Formula; Symmetry; Case; experimental value; Method; Atomic volume [Å³ per atom]
hexagonal LaZn2; P6/mmm, no. 191; -; LaZn2 (Imma): volume 23.00 Å³/atom (diffraction); PET-OMat-S (machine-learned potential); 23.2
RhAl; P4/mmm; -; -; SOGGA; 13.1
CaZn3SeTe3; R3m; +1.6% biaxial strain in the (0001) plane; -; MACE-MPA-0 (machine-learned potential); 32.1
trigonal Ga2AlN2As; P3m1, no. 156; -; -; r2SCAN+SOC; 14.3
monoclinic KSbS2; C2/c, no. 15; ε_[010] = +0.75%, uniaxial; -; r2SCAN meta-GGA; 30.0
hexagonal NbAl; P-6m2, no. 187; -; -; r2SCAN meta-GGA; 17.2
trigonal CoAgSn2; P-3m1, no. 164; -; -; DFT-LDA; 18.4
trigonal CaBi2O6; P-31m, no. 162; biaxially strained by +0.5% in the (0001) plane; -; MACE-MPA-0 (machine-learned potential); 15.5
rhombohedral Sr2PdCu; R3m, no. 160; -; -; SCAN+rVV10; 31.5
InGeCrF6; P3; -1.5% uniaxial strain along [11-20]; -; rVV10; 16.4
tetragonal ordered AlAs0.4Sb0.6; I-4m2, no. 119; biaxially strained by +1% in the (001) plane; -; MS0; 27.3
Ca2Ge2TeSe3; Pm; -; -; rev-vdW-DF2; 26.3